Computed values

compound & symmetry & case & theory & remark & result & lab value \\
\hline
KCuTe & P-6m2 & (11-20) surface, 19.7 Å film & HSE06 & - & theoretical energy gap 1.77 eV & - \\
YScIn2N4 & C2/m & Lu substituting for Sc, 1 in 4 & PBEsol & - & substitution energy E$_{sub}$ 0.08 eV & - \\
VMoW$_2$Se$_8$ & Pmm2 & neutral vacant tungsten site (Va$_{W}$) (site 2 of 2), 24-atom cell & rev-vdW-DF2 & - & DOS within ~0.4 eV of E$_F$ 0.649 states/eV per atom & - \\
RhSbO4 & I41md & (100) surface, 9.8 Å film & HSE06 & doubtful & EA 6.28 eV & - \\
PbRhCe & P$\bar{6}$2m & - & PBEsol & - & a 7.539 Å; c 4.011 Å & a = 7.671, c = 4.027 Å \\
Co$_2$ScC & P6$_2$22 & neutral vacant cobalt site (VCo), 36-atom cell & vdW-DF-cx & - & DOS within ~0.4 eV of E$_F$ 0.793 states/eV per atom & - \\
Pd$_2$Ca$_2$AsP & Cm & - & LDA & - & DOS within ~0.4 eV of E$_F$ 0.454 states/eV per atom & - \\
Cu$_3$PtY$_2$La$_2$ & Pmm2 & - & MACE-MPA-0 (machine-learned potential) & - & polycrystalline transverse sound velocity 1.627 km s⁻¹; Debye temperature (elastic) 189.7 K & - \\
TiS$_3$ & - & neutral sulfur on the titanium site (STi) in a sheet, 32-atom cell & HSE06 & doubtful & EA 4.89 eV & - \\
MgBaSiS$_4$ & P2$_1$/m & antimony on the magnesium site (SbMg), 1 in 4 & HSE06 & - & theoretical largest E$_g$ near the Fermi energy 1.573 eV; theoretical HOMO-LUMO gap 1.399 eV; M$_{tot}$ per cell 1 Bohr magnetons & - \\
ScSbO$_4$ & I4$_1$md & germanium on the antimony site (GeSb), 1 in 4 & PET-OMat-S (machine-learned potential) & - & substitution energy E$_{sub}$ 1.52 eV & - \\
A15 Mo3Pt & Pm-3n & Ir substituting for Pt, 25% Ir & r2SCAN+SOC & doubtful & DOS within ~0.4 eV of E$_F$ 0.996 states/eV per atom & - \\
La2YLu3O9 & P3m1 & S substituting for O (site 7 of 9), 11.1% S & HSE06 & - & theoretical largest E$_g$ near the Fermi energy 4.024 eV; theoretical HOMO-LUMO gap 4.024 eV & - \\
GaNi$_6$Mn & P4/mmm & - & PBEsol+DMFT & - & largest lasting magnetic moment of any d shell in the paramagnetic regime 3.260 Bohr magnetons; max. instantaneous d moment 3.492 Bohr magnetons & - \\
ordered SnS$_{0.5}$Se$_{0.5}$ & Pmc2$_1$ & 2D sheet, 3 layers & rev-vdW-DF2 & doubtful & valence band maximum below the vacuum level 4.62 eV & - \\
Pd$_2$Pt$_7$ & P$\bar{3}$1m & - & PET-OMat-S (machine-learned potential) & - & wavenumber of the lowest-lying optical phonon at the Brillouin zone centre (negative if imaginary) 62.57 1/cm & - \\